First-principles data

r²SCAN+rVV10 gives P2TeO7 (space group P-1) (at 300 K) a lattice thermal conductivity of 2.2 W/(m K), an isotopically pure lattice thermal conductivity of 2.2 W/(m K), a lattice thermal conductivity in 100 nm grains of 1.9 W/(m K), a lattice thermal diffusivity of 1.1 mm²/s, an isochoric heat capacity of 2.06 MJ/(m³ K) and a heat capacity weighted anharmonic linewidth percent of frequency of 2.8. DFT-r2SCAN predicts that Ba4Ir2O9 (space group P-3m1, no. 164) (300 K) (remark: metallic, and in good metals electrons carry most of the heat; the lattice part leaves out scattering by electrons, so may be too high) has a lattice thermal conductivity of 2.0 W/(m K), an isotopically pure lattice thermal conductivity of 2.0 W/(m K), a lattice thermal conductivity in 100 nm grains of 1.6 W/(m K), a lattice thermal diffusivity of 0.90 mm²/s, an isochoric heat capacity of 2.19 MJ/(m³ K) and a heat capacity weighted anharmonic linewidth percent of frequency of 3.4. DFT-r2SCAN gives CdBeSe2 (space group Cm, no. 8) (300 K) a lattice thermal conductivity (a) of 5.6 W/(m K), a lattice thermal conductivity (b) of 7.8 W/(m K) and a lattice thermal conductivity (c) of 6.5 W/(m K). r²SCAN+U gives NiCr2O4 (space group Ima2, no. 46) (300 K) a lattice thermal conductivity of 15 W/(m K), an isotopically pure lattice thermal conductivity of 15 W/(m K), a lattice thermal conductivity in 100 nm grains of 9.1 W/(m K), a lattice thermal diffusivity of 5.0 mm²/s, an isochoric heat capacity of 2.92 MJ/(m³ K) and a heat capacity weighted anharmonic linewidth percent of frequency of 0.76. r²SCAN+rVV10 gives BaSm2S4 (space group Pnma) (at 300 K) a lattice thermal conductivity (a) of 1.7 W/(m K), a lattice thermal conductivity (b) of 4.5 W/(m K) and a lattice thermal conductivity (c) of 2.2 W/(m K). DFT-r2SCAN predicts that SrCa2N2 (space group P-3m1) (at 300 K) has a lattice thermal conductivity of 3.3 W/(m K), an isotopically pure lattice thermal conductivity of 3.3 W/(m K), a lattice thermal conductivity in 100 nm grains of 2.8 W/(m K), a lattice thermal diffusivity of 1.7 mm²/s, an isochoric heat capacity of 1.97 MJ/(m³ K) and a heat capacity weighted anharmonic linewidth percent of frequency of 5.3. DFT-r2SCAN gives β-OsP4 (300 K) a lattice thermal conductivity (a) of 27 W/(m K), a lattice thermal conductivity (b) of 28 W/(m K) and a lattice thermal conductivity (c) of 27 W/(m K). DFT-r2SCAN gives CaAl2S4 (space group Pnma, no. 62) (600 K) a lattice thermal conductivity (a) of 1.7 W/(m K), a lattice thermal conductivity (b) of 2.1 W/(m K) and a lattice thermal conductivity (c) of 2.4 W/(m K). DFT-r2SCAN predicts that BaZrTeO6 (space group P-31c) (at 600 K) has a lattice thermal conductivity (a) of 2.4 W/(m K), a lattice thermal conductivity (b) of 2.4 W/(m K) and a lattice thermal conductivity (c) of 1.4 W/(m K). DFT-r2SCAN predicts that chopinite Mg3(PO4)2 (space group P21/c, no. 14) (300 K) has a lattice thermal conductivity (a) of 6.5 W/(m K), a lattice thermal conductivity (b) of 9.9 W/(m K) and a lattice thermal conductivity (c) of 7.0 W/(m K). DFT-r2SCAN gives FeAsS (space group P21/c) (at 300 K) a lattice thermal conductivity (a) of 31 W/(m K), a lattice thermal conductivity (b) of 30 W/(m K) and a lattice thermal conductivity (c) of 31 W/(m K). r²SCAN+U gives Mg14CoMnO16 (space group P4/mmm, no. 123) (300 K) a lattice thermal conductivity (a) of 26 W/(m K), a lattice thermal conductivity (b) of 26 W/(m K) and a lattice thermal conductivity (c) of 27 W/(m K). r²SCAN+rVV10 gives InAlSe3 (space group Cmc21) (at 300 K) a lattice thermal conductivity (a) of 4.1 W/(m K), a lattice thermal conductivity (b) of 0.87 W/(m K) and a lattice thermal conductivity (c) of 3.8 W/(m K). r²SCAN+U gives Ruddlesden-Popper Sr3Mn2O7 (300 K) a lattice thermal conductivity of 8.4 W/(m K), an isotopically pure lattice thermal conductivity of 8.4 W/(m K), a lattice thermal conductivity in 100 nm grains of 5.7 W/(m K), a lattice thermal diffusivity of 3.0 mm²/s, an isochoric heat capacity of 2.76 MJ/(m³ K) and a heat capacity weighted anharmonic linewidth percent of frequency of 2.1. r²SCAN+rVV10 predicts that LaInS3 (space group P21/m) (at 600 K) has a lattice thermal conductivity of 1.4 W/(m K), an isotopically pure lattice thermal conductivity of 1.4 W/(m K), a lattice thermal conductivity in 100 nm grains of 1.1 W/(m K), a lattice thermal diffusivity of 0.90 mm²/s, an isochoric heat capacity of 1.55 MJ/(m³ K) and a heat capacity weighted anharmonic linewidth percent of frequency of 6.5. r²SCAN+U predicts that NaCrSi2O6 (space group C2/c, no. 15) (300 K) has a lattice thermal conductivity of 9.5 W/(m K), an isotopically pure lattice thermal conductivity of 9.5 W/(m K), a lattice thermal conductivity in 100 nm grains of 6.2 W/(m K), a lattice thermal diffusivity of 3.7 mm²/s, an isochoric heat capacity of 2.59 MJ/(m³ K) and a heat capacity weighted anharmonic linewidth percent of frequency of 1.2. DFT-r2SCAN predicts that SrHg2O2Cl2 (space group P21/c, no. 14) (300 K) has a lattice thermal conductivity (a) of 1.1 W/(m K), a lattice thermal conductivity (b) of 1.1 W/(m K) and a lattice thermal conductivity (c) of 1.0 W/(m K). DFT-r2SCAN gives ScAlCO (space group P63mc, no. 186) (600 K) a lattice thermal conductivity of 12 W/(m K), an isotopically pure lattice thermal conductivity of 12 W/(m K), a lattice thermal conductivity in 100 nm grains of 8.3 W/(m K), a lattice thermal diffusivity of 3.6 mm²/s, an isochoric heat capacity of 3.24 MJ/(m³ K) and a heat capacity weighted anharmonic linewidth percent of frequency of 2.3. DFT-r2SCAN gives BaTiTeO6 (space group P-31c, no. 163) (600 K) a lattice thermal conductivity of 2.5 W/(m K), an isotopically pure lattice thermal conductivity of 2.5 W/(m K), a lattice thermal conductivity in 100 nm grains of 2.2 W/(m K), a lattice thermal diffusivity of 0.99 mm²/s, an isochoric heat capacity of 2.52 MJ/(m³ K) and a heat capacity weighted anharmonic linewidth percent of frequency of 3.8. r²SCAN+rVV10 predicts that GeSe (space group R-3m) (at 300 K) has a lattice thermal conductivity of 5.5 W/(m K), an isotopically pure lattice thermal conductivity of 5.6 W/(m K), a lattice thermal conductivity in 100 nm grains of 3.9 W/(m K), a lattice thermal diffusivity of 3.3 mm²/s, an isochoric heat capacity of 1.67 MJ/(m³ K) and a heat capacity weighted anharmonic linewidth percent of frequency of 1.6. Measurements on GeSe (Pnma) find a thermal conductivity of 2.2 W/(m K) (polycrystal, 300 K). r²SCAN+rVV10 predicts that PdSe6Br2 (space group P-1, no. 2) (600 K) has a lattice thermal conductivity of 0.68 W/(m K), an isotopically pure lattice thermal conductivity of 0.68 W/(m K), a lattice thermal conductivity in 100 nm grains of 0.61 W/(m K), a lattice thermal diffusivity of 0.45 mm²/s, an isochoric heat capacity of 1.53 MJ/(m³ K) and a heat capacity weighted anharmonic linewidth percent of frequency of 5.1. r²SCAN+rVV10 gives AgIn5Se8 (space group P-42m, no. 111) (600 K) a lattice thermal conductivity (a) of 1.0 W/(m K), a lattice thermal conductivity (b) of 1.0 W/(m K) and a lattice thermal conductivity (c) of 0.45 W/(m K). DFT-r2SCAN predicts that Mg2Te3O8 (space group C2/c) (at 600 K) has a lattice thermal conductivity of 1.8 W/(m K), an isotopically pure lattice thermal conductivity of 1.8 W/(m K), a lattice thermal conductivity in 100 nm grains of 1.6 W/(m K), a lattice thermal diffusivity of 0.70 mm²/s, an isochoric heat capacity of 2.62 MJ/(m³ K) and a heat capacity weighted anharmonic linewidth percent of frequency of 5.2. DFT-r2SCAN gives Mg3Nb2O8 (space group Cmce, no. 64) (600 K) a lattice thermal conductivity of 4.5 W/(m K), an isotopically pure lattice thermal conductivity of 4.5 W/(m K), a lattice thermal conductivity in 100 nm grains of 3.5 W/(m K), a lattice thermal diffusivity of 1.4 mm²/s, an isochoric heat capacity of 3.16 MJ/(m³ K) and a heat capacity weighted anharmonic linewidth percent of frequency of 4.0.